First-principles data

Calculations on ordered WSi1.5Ge0.5 [Amm2, orthorhombic] with MACE-MPA-0 (machine-learned potential) yield a volume of 13.9 Å³/atom.

Calculations on a Cr atom occupying a W lattice site in ordered W0.5Mo0.5GeSi [P4mm, tetragonal] (on 1 of 4 sublattice sites) with PBEsol yield a lattice constant a of 3.238 Å, a lattice constant c of 7.983 Å, a mean distance from the doped site to its 10 nearest neighbours of 2.619 Å and a change in volume per atom of -1.190 %.

Calculations on the B2 BrRb(110) surface (film 11.5 angstroms in thickness) with PBE0@PBE yield an electron affinity of 0.92 eV.

With optB86b-vdW, we obtain for the alpha-GaN(10-10) surface (film 11.0 angstroms in thickness) a calculated smallest direct gap of 1.580 eV. Experiment gives bulk GaN (wurtzite, P63mc) a band gap of 3.4 eV (optical).

Calculations on B3InN2P2 [Cm, monoclinic] with PBEsol yield a density of states within about 0.4 eV of the Fermi level of 0.187 states/eV per atom.

Calculations on the SiTi(100) surface [Cmmm, orthorhombic] (film 9.0 angstroms in thickness) with PBEsol yield a density of states within about 0.2 eV of the Fermi level of 0.765 states/eV per atom.

Calculations on the AsClMg2(11-20) surface [R3m, rhombohedral] (film 10.9 angstroms in thickness) with PBEsol yield an ionization energy of 4.54 eV.

With LDA, we obtain for the ordered Ga0.5Al0.5N(11-20) surface [P3m1, trigonal] (film 7.9 angstroms in thickness) an electron affinity of 3.97 eV.

Calculations on ordered Al0.5In0.25Ga0.25P0.75As0.25 [Cm, monoclinic] with PBE+rVV10L (remark: doubtful: it includes the strain energy of another functional's geometry) yield an energy of formation of -0.40 eV/atom.

Calculations on In4Se3S [C2/m] with PET-OMAD-S+D3(BJ) (machine-learned potential) yield a shear modulus (Hill average) of 17.24 GPa, a Young's modulus (Hill average) of 44.45 GPa and a Poisson's ratio (Hill average) of 0.289.

With PBE+D3(BJ), we obtain for a 2D sheet of CuO2Sn [P4mm, tetragonal] (number of layers: 2) a cleavage energy of 0.39 J/m2.

With r²SCAN, we obtain for a neutral Pt monovacancy in pyrite-type PtSb2 [Pa-3, cubic] (simulation box of 24 atoms) a mean outward shift of the defect site's first shell of neighbours of -0.090 Å and a largest shift of a host atom of 0.121 Å.